Compound; Symmetry; System; Theory; Remark; Volume per atom [A^3/atom]; experiment
C2 Cd1 S6 Zn1; No. 148; -; GGA-PBE; -; 19; -
Ca2Cd3As3; P4mm; -; SevenNet-0 (machine-learned potential); doubtful: it relaxed to a cell whose proportions differ from the given one's by over 8%; 24; -
Ag4 Li1 Sb2; No. 166; -; PET-MAD-S 1.6 (machine-learned potential); -; 20; -
Ga2 Mn1 Ti1; No. 65; -; GGA-PBEsol; -; 14; -
O4 Sc1 Ta1; No. 36; -; GGA-PBE; -; 13; -
Pt2Si; Fm-3m; -; GGA-PBE; -; 16; Pt2Si (I4/mmm): volume 15.49 Å³/atom (diffraction)
Ge7 Si1; No. 38; +2% axial strain in the [010] direction; r²SCAN; -; 23; -
Hf1 N5 Nb2 Ta2; No. 139; ordered I4mm structure with 0% unlike-atom pairs; PET-OMat-S (machine-learned potential); -; 11; -
As1 In2 P1; No. 156; -; MACE-MPA-0 (machine-learned potential); -; 28; -
RhCuAl2; P4/mmm; +1% biaxial strain in the (001) plane; GGA-PBE; -; 14; -
Bi1 Ge2 Sb3 Te8; No. 21; -; MACE-MPA-0 (machine-learned potential); -; 33; -
Ca1 Cl5 Ti1; No. 15; -; PET-OMat-S (machine-learned potential); -; 27; -
Cu1 O3 Pb1 Sr1; No. 44; at 2.5 GPa; GGA-PBEsol; -; 14; -
C3 Pb1 Si2; No. 44; +1.6% axial strain in the [010] direction; PET-MAD-S 1.6+D3(BJ) (machine-learned potential); -; 13; -
wurtzite SiC; -; -; Vashishta (force field); -; 10; volume 10.34 Å³/atom (diffraction)
Al2 Ba1 O6 Zr1; No. 155; -; rigid-ion Morse (force field); -; 11; -
La3FeAl2O9; P4/mmm; +1% biaxial strain in the (110) plane; SevenNet-0 (machine-learned potential); -; 12; -
Al2 Ca1 Hf1 O6; No. 155; -; r²SCAN+rVV10; -; 10; -
Hf1 O4 Sn1; No. 65; (100) in-plane biaxial strain of +0.8%; GGA-PBE; -; 13; -
ZrNF; F-43m; -; SevenNet-0 (machine-learned potential); -; 12; -
Ir1 O8 Ru3; No. 65; (010) in-plane biaxial strain of -1%; LAK; -; 11; -
Mo1 Ta1; No. 166; at 6 GPa; GGA-PBEsol; -; 16; -
La1 O3 Y1; No. 156; (0001) in-plane biaxial strain of +3%; GGA-PBE; -; 16; -
Cl1 P1 Rb4; No. 187; at 0.5 GPa; PET-OMat-S (machine-learned potential); -; 37; -